Calculated properties

Q: What does PBEsol give for Ag5Al in P-62m?
A: The formation energy is -0.07 eV per atom.

Task: estimate the MACE-MPA-0 (machine-learned potential) result for HfCuIn in P63/mmc.
Answer: shear modulus (Hill average) 56.24 GPa, Young's modulus (Hill average) 144.2 GPa, elastic constant C11 201.7 GPa, elastic constant C12 88.27 GPa, elastic constant C13 69.66 GPa and elastic constant C33 149.4 GPa

Q: What does LDA give for h-BN in P63/mmc (pressure: 6 GPa)?
A: The calculated smallest direct gap is 4.223 eV.
When BN (hexagonal (layered), P63/mmc) is measured, the smallest direct gap is 6.42 eV (film, 300 K, photocurrent excitation spectroscopy).

Task: estimate the HISS result for SrAuZn2Ge in I4mm (in the CaAuZn2Ge lattice).
Answer: calculated band gap 0.00 eV

Task: estimate the GAM result for BaZrP2 in R-3m.
Answer: volume 25.1 Å³ per atom

Q: What does HISS give for La2Br4ICl in Amm2?
A: The calculated band gap is 3.92 eV.

Q: What does PET-OMAD-S (machine-learned potential) give for ZrVSn in P4/nmm?
A: The volume is 19.0 Å³ per atom.

Task: estimate the PET-OMAD-S (machine-learned potential) result for AgGa3As2Se2 in P-4m2 (remark: without LO-TO splitting).
Answer: highest zone-center phonon 266 cm⁻¹

Task: estimate the HSE06 result for TiRhAl2 in P4mm.
Answer: density of states within about 0.2 eV of the Fermi level 0.492 states/eV per atom and mean Fermi velocity 3.927 10⁵ m/s

Task: estimate the PBEsol result for VCo3Al2 in P4/mmm.
Answer: density of states within about 0.2 eV of the Fermi level 0.731 states/eV per atom, spin polarisation near the Fermi level 65.14 % and largest spin moment on one atom 0.697 μB

Q: What does r2SCAN give for Hg3Te2Cl2 in I213?
A: The lattice constant a is 9.459 Å, the density is 7.281 g/cm³ and the mean distance to the nearest neighbour is 2.788 Å.
In the lab, it shows a = 9.33 Å (cubic) and a density of 7.12 g/cm³ (powder).

Q: What does rev-vdW-DF2 give for TiP-type ZrAs in P63/mmc (+3.6% shear strain between [11-20] and [0001])?
A: The density of states within about 0.2 eV of the Fermi level is 0.323 states/eV per atom, the energy relative to the unstrained cell is 9.500 meV/atom and the shear stress is 4.147 GPa.

Task: estimate the PBEsol result for In2Al4P3Sb3 in P3m1.
Answer: volume 26.2 Å³ per atom

Q: What does r2SCAN give for SrCuGe in P63/mmc?
A: The volume is 23.4 Å³ per atom.

Task: estimate the PBEsol result for Ba2CaSeO6 in Fm-3m.
Answer: volume 13.6 Å³ per atom

Task: estimate the HSE06 result for LuTiAl6 in P4/mmm (remark: doubtful: it includes the strain energy of another functional's geometry).
Answer: formation energy -0.42 eV per atom

Task: estimate the DSH result for CsRbSbF5 in Amm2 ((100)-plane biaxial strain: +1.6%, cell clamped out of plane).
Answer: calculated smallest direct gap 8.643 eV

Q: What does LDA give for InAlBAs3 in Pmn21 (remark: doubtful: the gap is so narrow that the bands may be inverted)?
A: The electron effective mass is 0.36 electron masses.

Task: estimate the PBEsol result for Rb2AgNbO4 in I-42m (in the Rb2KNbO4 lattice).
Answer: lowest optical phonon at the zone centre (negative if imaginary) -104.2 cm⁻¹

Q: What does PBEsol give for SrBaAl2 in Amm2?
A: The density is 3.351 g/cm³, the mean distance to the nearest neighbour is 3.048 Å, the lattice constant a is 4.567 Å, the lattice constant b is 5.045 Å, the lattice constant c is 12.00 Å and the mean distance from the Ba site to its 6 nearest neighbours is 3.550 Å.

Q: What does HSE06 give for SnGeSe4 in C2 (-2% uniaxial strain along [100])?
A: The calculated smallest direct gap is 2.439 eV, the energy relative to the unstrained cell is 0.532 meV/atom and the uniaxial stress, positive in tension is -0.262 GPa.

Task: estimate the PET-OMat-S (machine-learned potential) result for Ba2VSbO6 in Fm-3m.
Answer: lowest optical phonon at the zone centre (negative if imaginary) 118.2 cm⁻¹

Task: estimate the PET-MAD-S 1.6 (machine-learned potential) result for Mg2Zn2SeTe3 in Cm.
Answer: volume 29.3 Å³ per atom

Q: What does r2SCAN give for Ir3Ge in I4/mcm (on the lattice of Ir3Si)?
A: The mean distance to the nearest neighbour is 2.488 Å and the mean distance from the Ge site to its 8 nearest neighbours is 2.534 Å.